When tetragonal CoNiRu4 (P4/mmm) is calculated with TM, the density of states within about 0.2 eV of the Fermi level is 1.180 states/eV per atom. Measurements on CsPbBr3 (Pnma) find a volume of 39.66 Å³/atom (293 K, diffraction). When orthorhombic CsPbBr3 is calculated with PBEsol, the volume is 37 Å³/atom. We ran r2SCAN on orthorhombic CaLaRhPt (Amm2) and found that its volume is 23 Å³/atom. We ran PBEsol on tetragonal KLi2BN2 (I4/mmm) and found that its birefringence (extraordinary less ordinary index) is 0.223. When monoclinic KInS (P21/m) (+2% equibiaxial strain in (001)) is calculated with r2SCAN, the energy relative to the unstrained cell is 1.789 meV/atom and the mean in-plane stress, positive in tension is 0.462 GPa. We ran OFR2 on tetragonal HfRuIr6 (P4/mmm) and found that its volume is 15 Å³/atom. We ran PET-MAD-S 1.6 (machine-learned potential) on Sc2YAl3N6 (P3m1) and found that its shear modulus (Hill average) is 149.1 GPa, its Young's modulus (Hill average) is 360.8 GPa, its elastic constant C11 is 416.2 GPa, its elastic constant C12 is 128.0 GPa, its elastic constant C13 is 70.44 GPa and its elastic constant C33 is 495.5 GPa. We ran PBEsol on orthorhombic P2Se5 (Fdd2) (remark: without LO-TO splitting) and found that its highest zone-center phonon is 406 cm-1.